When monoclinic scandium tin oxide Sc2Sn2O7 in P21/m is calculated with r2SCAN+rVV10, the volume per atom is 13.3 Å3/atom.
We ran r2SCAN meta-GGA on hexagonal HfTiAl intermetallic in P63/mmc and found that its volume per atom is 18.1 Å3/atom.
When orthorhombic barium gallium oxide Ba2Ga6O11 in Pnnm is calculated with HSE06 hybrid DFT, the volume per atom is 13.6 Å3/atom.
When orthorhombic thorium tantalum nitride ThTaN3 in Pnma is calculated with HSE06 hybrid DFT, the volume per atom is 13.0 Å3/atom.
We ran r2SCAN meta-GGA on hexagonal zirconium aluminum carbide Zr2Al3C4 in P63/mmc and found that its volume per atom is 12.0 Å3/atom.
When trigonal CdGe2I6 in P-31m is calculated with r2SCAN+rVV10, the volume per atom is 35.7 Å3/atom.
Measurements on PbBi6Te10 (R-3m) find a volume of 33.75 Å³/atom (diffraction). When rhombohedral lead bismuth telluride PbBi6Te10 in R-3m is calculated with r2SCAN+rVV10, the volume per atom is 34.9 Å3/atom.
We ran r2SCAN meta-GGA on Sc10Ge3Te3 in P-62m and found that its volume per atom is 21.3 Å3/atom.
We ran HSE06 hybrid DFT on orthorhombic barium magnesium tantalum oxide Ba4MgTa10O30 in Imm2 and found that its volume per atom is 13.4 Å3/atom.
We ran SCAN on Ruddlesden–Popper Ba3Zr2O7 and found that its volume per atom is 16.0 Å3/atom.
Measurements on LiNb3O8 (P21/c) find a volume of 11.40 Å³/atom (diffraction). When monoclinic lithium niobium oxide LiNb3O8 in P21/c is calculated with r2SCAN meta-GGA, the volume per atom is 11.5 Å3/atom.
When orthorhombic SrRhBi2 intermetallic in Immm is calculated with r2SCAN meta-GGA, the volume per atom is 27.5 Å3/atom.